Calculated properties

Sn2Zr2S7Se (space group #6), 2D sheet, number of layers: 1 | rVV10 | calculated E_gap: 0.34 eV
NbRh (space group Pmma), Ag substituting for Nb (site 1 of 2), 1 in 12 | r2SCAN+rVV10 | near-Fermi-level density of states (DOS, window half-width ≈ 0.4 eV): 0.815 states/eV per atom
Mo5Ti3 (010) surface (space group #12), d_slab = 11.2 Å | HSE06 | near-Fermi-level density of states (DOS, window half-width ≈ 0.2 eV): 0.747 states/eV per atom
Ag2GeS3 (space group #36) | DD-r2SCANH+SOC | calculated widest gap in the density of states around EF: 1.814 eV | calculated occupied-unoccupied gap: 1.814 eV; vs lab value: band gap 2.04 eV (powder, UV-vis diffuse reflectance)
NiPdSb (110) surface (space group #216), d_slab = 10.4 Å | MACE-MPA-0 (machine-learned potential) | γ_surf: 0.92 J/m2
CdCa2I6 (space group #12), 2D sheet, 2 monolayers | r2SCAN+D3(BJ)-ATM | cleavage energy: 0.15 J/m2
Pd6Y2B (space group #225), Zn replacing Pd, site fraction 1/24 | HSE06 | near-Fermi-level density of states (DOS, window half-width ≈ 0.4 eV): 0.335 states/eV per atom
NbZrSi (010) surface (space group #62), d_slab = 7.2 Å | MS-PBEl | work function: 3.36 eV
Zn2BaSb2 (space group #129) | HSE06 (remark: doubtful) | near-Fermi-level density of states (DOS, window half-width ≈ 0.2 eV): 0.291 states/eV per atom
CuMg2Ca2 (space group #166) | r²SCAN | near-Fermi-level density of states (DOS, window half-width ≈ 0.2 eV): 0.484 states/eV per atom
TaMg2N3 (110) surface (space group #15), d_slab = 5.0 Å | r2SCAN+SOC (remark: doubtful: it includes the strain energy of another functional's geometry) | γ_surf: 1.56 J/m2
germanium(II) iodide (space group #166), neutral missing Ge atom (site 1 of 2), 36 atoms/cell | r2SCAN+rVV10 | average outward breathing displacement of the defect's nearest neighbours: -0.038 Å | maximum displacement of a host atom from its unrelaxed position: 0.101 Å
CrAlZr6O2 (space group #38) | r²SCAN | near-Fermi-level density of states (DOS, window half-width ≈ 0.4 eV): 0.685 states/eV per atom | Voigt–Reuss–Hill shear modulus: 86.30 GPa | polycrystalline Young's modulus (Hill): 216.3 GPa | E_mix (ref. Zr3AlO and Zr3CrO, both Cmcm): 7.463 meV atom⁻¹ | Voigt-Reuss-Hill Poisson ratio ν_VRH: 0.253 | polycrystalline longitudinal sound velocity: 6.350 km/s
scandium nickel borocarbide (100) surface (space group #139), d_slab = 6.7 Å | r2SCAN+rVV10 | γ_surf: 2.78 J/m2
ZnCuBa2 (11-20) surface (space group #160), d_slab = 6.7 Å | HSE06 | calculated E_gap: 0.00 eV
W2Nb2S5Se3 (space group #6) | GFN1-xTB (tight binding) | near-Fermi-level density of states (DOS, window half-width ≈ 0.4 eV): 0.760 states/eV per atom